DFT results

the Wannier-Mott model (on r²SCAN's masses and permittivity) gives LaSbSiO6 [P312] an excitonic binding energy EB from the Mott–Wannier model of 0.722 eV and an effective Bohr radius of the Mott-Wannier exciton of 2.8 Å. When RbYS2 (R-3m) is measured, the band gap is 4.04 eV (doped, band edge in photoluminescence excitation). GW (G0W0 from r²SCAN) predicts that RbYS2 [R-3m] has a calculated electronic band gap of 4.1 eV.